Task: estimate the hybrid DFT (HSE06) result for ScAlN2 in P3m1 (on the lattice of InAlN2).
Answer: computed lowest direct band-gap energy E_dir 4.215 eV

Q: What does PBE0 give for Na2NbPO6 in R32?
A: The computed lowest direct band-gap energy E_dir is 4.710 eV.

Q: What does DFT-PBE give for zirconium dioxide in P42/nmc, #137 ((100) plane strained biaxially by -3%)?
A: The volume is 11.1 A^3/atom.
As measured, unstrained ZrO2 (P42/nmc) has a volume of 11.16 Å³/atom (diffraction).

Task: estimate the MACE-MPA-0 (machine-learned potential) result for Mn3SnC in Pm-3m (+2.4% biaxial strain in the (111) plane).
Answer: volume 12.8 A^3/atom

Task: estimate the GFN1-xTB (tight binding) result for GeSi11 in C222, #21.
Answer: average DOS within approximately ±0.4 eV of the Fermi level 0.517 states/eV per atom

Q: What does DFT-PBEsol give for germanium carbide in P3m1, #156 ((0001) plane strained biaxially by -4.5%)?
A: The lowest zone-center optical phonon frequency (negative if imaginary) is 101.1 cm-1.

Q: What does PET-OMat-S (machine-learned potential) give for YScN2 in P4/mmm?
A: The bulk modulus K is 170 GPa.

Q: What does rigid-ion Morse (force field) give for ordered MgGe0.5Si0.5O3 in R3, #146?
A: The C44 is 63.82 GPa, the ν_H is 0.302, the polycrystalline longitudinal elastic wave velocity v_l is 8.563 km/s, the polycrystalline shear wave velocity is 4.558 km/s and the Debye temperature derived from elastic moduli is 713.9 K.

Task: estimate the DFT-PBE result for cesium lead trifluoride in Amm2, #38.
Answer: energy difference ΔE with respect to the Pm-3m phase -3.62 meV per atom

Q: What does DFT (LDA) give for Sc4CuAgAl2 in P4/mmm, #123 ((001) plane strained biaxially by -1%)?
A: The volume is 18.0 A^3/atom.

Task: estimate the DFT-PBEsol result for CoNi2Sn6 in I4/mmm, #139 (remark: doubtful: it includes the strain energy of another functional's geometry).
Answer: ΔH_f -0.20 eV per atom

Task: estimate the DFT (r2SCAN) result for PdGeAs in F-43m, #216.
Answer: lowest zone-center optical phonon frequency (negative if imaginary) 116.3 cm-1

Q: What does DFT-PBE give for NbTiAlC in P3m1, #156 (remark: doubtful: it includes the strain energy of another functional's geometry)?
A: The ΔH_f is -0.67 eV per atom.

Q: What does PET-MAD-S 1.6 (machine-learned potential) give for ordered Sn0.75Ge0.25O2 in Immm, #71 (+1.5% axial strain in the [010] direction)?
A: The volume is 11.5 A^3/atom.

Q: What does PET-OMat-S (machine-learned potential) give for Sr2GaTaO6 in I4/m (-1% uniaxial strain along [001])?
A: The total energy per atom referenced to zero strain is 0.771 meV per atom and the uniaxial stress (tension positive) is -1.916 GPa.

Q: What does PET-OMat-S (machine-learned potential) give for ordered PdNiGe0.5Si1.5 in Pm, #6?
A: The volume is 14.0 A^3/atom.

Task: estimate the DFT-PBE result for W2VCrN4 in Pmm2, #25 (+1% axial strain in the [100] direction).
Answer: lattice parameter a 2.833 angstrom, b 11.07 angstrom, lattice parameter c 4.822 angstrom, D_calc 11.56 g/cm3, average distance from each atom to its closest neighbor 2.110 angstrom and shortest bond length from N to its first coordination sphere 2.072 angstrom

Task: estimate the RPBE result for EuZn2Sb2 in P-3m1, #164 (under 6 GPa pressure).
Answer: net magnetic moment μ 1.40 μB/atom
In experiments on EuZn2Sb2 (trigonal, P-3m1) at ambient pressure, the saturation moment per atom is 1.318 μB (single crystal, in a saturating field, 1.72 K, SQUID magnetisation).

Task: estimate the rSCAN result for L21 TiCo2Mn (remark: doubtful).
Answer: net magnetic moment μ 1.25 μB/atom

Q: What does WC give for ScTaO4 in I-4m2?
A: The hole eff. mass (directional harmonic avg.) is 1.767 m0.

Q: What does PBE+U give for Zn4VGaO7 in C2/c?
A: The ΔH_f is -2.00 eV per atom.

Task: estimate the SevenNet-0 (machine-learned potential) result for Sn2Sb2Se5 in Cm, #8 (-3% axial strain in the [100] direction).
Answer: total energy per atom referenced to zero strain 2.861 meV per atom and uniaxial stress (tension positive) -1.041 GPa

Task: estimate the DFT-PBEsol result for CrNbN2 in P4/mmm (no spin).
Answer: average DOS within approximately ±0.4 eV of the Fermi level 0.993 states/eV per atom and ΔE vs. ferromagnetic start 395.9 meV per Cr atom

Task: estimate the DFT-PBE result for Hf4ZrC4O in R3m, #160.
Answer: volume 12.6 A^3/atom